Calculated properties

We ran r2SCAN on monoclinic MgS in Cm and found that its K0 is 73 GPa. In the lab, MgS (Fm-3m) shows a bulk modulus of 78.9 GPa (powder, high-pressure equation of state).

When trigonal Nb₉PdS₁₆ in P-3m1 is calculated with r2SCAN, the K0 is 82 GPa.

We ran r2SCAN on monoclinic Hf₃GaGd₂N₃ in C2/m and found that its K0 is 161 GPa.

When RbMg6(BF4)F12 in C2/m is calculated with r2SCAN, the K0 is 45 GPa.

We ran r²SCAN+rVV10 on triclinic AgBF₆ in P-1 and found that its K0 is 25 GPa.

When triclinic Zn₁₆Sn₈Si₈BiP₃₁ in P1 is calculated with r2SCAN, the K0 is 80 GPa.

When hexagonal Ag₃LiGe₂O₆ in P6₃/mcm is calculated with r2SCAN, the K0 is 141 GPa.

When cubic MnNb₁₅C₁₆ in Im-3m is calculated with r2SCAN, the K0 is 294 GPa.

When orthorhombic Sn₄TiZr in F222 is calculated with r²SCAN+rVV10, the K0 is 97 GPa.

When monoclinic TlS in C2/c is calculated with r²SCAN+rVV10, the K0 is 25 GPa. In experiments on TlS (TlSe type (TlS I), I4/mcm), the bulk modulus is 29 GPa (polycrystal, 298 K, high-pressure X-ray diffraction).

We ran r2SCAN on monoclinic TaIrCa₂O₆ in P2₁/c and found that its K0 is 193 GPa.

When trigonal Li₂O in P-31m is calculated with r2SCAN, the K0 is 63 GPa. In experiments on Li2O (Fm-3m), the bulk modulus is 82 GPa (300 K, from elastic constants by inelastic neutron scattering).

We ran r²SCAN+rVV10 on tetragonal VAlHg₄Rb₈Si₂Te₁₆ in P-42m and found that its K0 is 21 GPa.

We ran r²SCAN+rVV10 on In4Te3 in Pnnm and found that its K0 is 31 GPa.

We ran r²SCAN+U on Sr5Ni8Co10O36 in P-1 and found that its K0 is 105 GPa.

When Li2CdSiO4 in I-42m is calculated with r2SCAN, the K0 is 89 GPa.

When CoNi2 in P63/mmc is calculated with r2SCAN, the K0 is 220 GPa.

We ran r2SCAN on cubic ZnRhSb in F-43m and found that its K0 is 127 GPa.

When hexagonal Ca₅Sb₃ in P6₃/mcm is calculated with r2SCAN, the K0 is 39 GPa.

When Na4YNbO6 in C2 is calculated with PBEsol, the K0 is 81 GPa.

When tetragonal CuCaSrO₂I₂ in I4mm is calculated with r²SCAN+U+rVV10, the K0 is 38 GPa.

We ran r2SCAN on orthorhombic Cs₂P₂S₆ in Immm and found that its K0 is 9 GPa.

When cubic Nb₂N₃ in Ia-3 is calculated with r2SCAN, the K0 is 263 GPa. In the lab, Nb2N3 (Pnma) shows a bulk modulus of 300 GPa (compression in a diamond anvil cell).

We ran r2SCAN on trigonal CrIn₂₈Mg₃N₃₂ in P3m1 and found that its K0 is 135 GPa.

When trigonal Ge₃Se₅ in P-3m1 is calculated with PBEsol, the K0 is 35 GPa.

When Ta5Ni6Sn6 in Cm is calculated with r2SCAN, the K0 is 149 GPa.

When orthorhombic Mo₃B in Cmcm is calculated with r2SCAN, the K0 is 287 GPa.

We ran r2SCAN on monoclinic In₂Zn₃O₆ in P2₁/m and found that its K0 is 144 GPa.

We ran r2SCAN on tetragonal Al₇GaCu₄Ni₄ in P4/mmm and found that its K0 is 153 GPa.

When orthorhombic Al₂NbTi in Amm2 is calculated with r2SCAN, the K0 is 140 GPa.

When elpasolite CrKCs₂F₆ is calculated with r²SCAN+U, the K0 is 41 GPa.

We ran r²SCAN+rVV10 on monoclinic Hf₂KSe₄ in P2₁/m and found that its K0 is 36 GPa.